crystal  space group  case  theory  atomic volume [Å³/atom]  measured
In5P4As  I-4m2  -  PET-MAD-S 1.6+D3(BJ) (machine-learned potential)  25.9  -
cubic OsSi  Pm$\bar{3}$m  -  LDA  12.5  OsSi (P213): volume = 13.22 Å³/atom (diffraction)
hexagonal Cu$_6$ZnGe  P$\bar{6}$m2  +1.6% biaxial strain in the (0001) plane  PET-OMAD-S (machine-learned potential)  12.2  -
B3N2P  Cm  -2.4% uniaxial strain along [010]  PBEsol  7.5  -
B1 ZnS  -  -  PBE  16.6  ZnS (8-layer polytype, P63mc): volume = 19.71 Å³/atom (diffraction)
tetragonal KLaSn$_2$O$_6$  P4/mmm  -  MACE-MPA-0+D3(BJ) (machine-learned potential)  13.6  -
cubic ZrPtSi  F$\bar{4}$3m  -0.5% biaxial strain in the (001) plane  PBE  19.1  unstrained ZrPtSi (Pnma): volume = 16.17 Å³/atom (295 K, diffraction)
Ga4Sb3Bi  P-4m2  -  PBE  30.9  -